First-principles data

Q: What does r2SCAN give for monoclinic ordered SnSe1.25S0.75 (space group Cm) ((010) biaxial strain, ε = -1%)?
A: The mean electron effective mass is 0.35 electron masses.

Q: What does PET-OMAD-S (machine-learned potential) give for TiS (space group P-6m2) (+2% uniaxial strain along [0001], other dimensions held) (remark: without LO-TO splitting)?
A: The highest zone-center phonon frequency is 378 cm⁻¹.

Q: What does LDA give for monoclinic SnSSe (space group C2/m)?
A: The formation energy is -0.41 eV per atom.

Task: estimate the PBE result for fluorite calcium fluoride (biaxially strained by +2% in the (001) plane, cell otherwise fixed).
Answer: lowest optical phonon at the zone centre (negative if imaginary) 207.2 cm⁻¹, mean electronic relative permittivity 2.231, long-wavelength refractive index (mean over directions) 1.494 and birefringence (extraordinary less ordinary index) -0.007
When CaF2 (Fm-3m) is measured, the size of the birefringence is 0.0025 (evaporated film, from columnar microstructure, optic axis normal to film). When unstrained CaF2 (Fm-3m) is measured, the refractive index is 1.431 (at 800 nm). When unstrained CaF2 (fluorite, Fm-3m) is measured, the electronic permittivity is 2.06 (above 10^12 Hz).

Task: estimate the PBE result for monoclinic Cr2FeAs12 (space group P21/c).
Answer: net magnetic moment 0.28 μB per atom

Q: What does PBE give for tetragonal ordered Mg0.5Cd0.5Te (space group I-42d) (+1% [001] uniaxial strain)?
A: The calculated smallest direct gap is 1.430 eV.

Q: What does LDA give for wurtzite CdS (space group P63mc) (remark: doubtful: the cell may not be fully relaxed; without LO-TO splitting)?
A: The highest zone-center phonon frequency is 307 cm⁻¹.
In the lab, CdS (F-43m) shows a highest zone-centre phonon of 246 cm⁻¹ (film, 4.1 nm, 100 K, in situ resonant Raman).

Q: What does LDA give for trigonal Ge3C (space group P3m1) ((0001) biaxial strain, ε = -0.8%) (remark: doubtful)?
A: The mean Fermi velocity is 4.679 10⁵ m/s.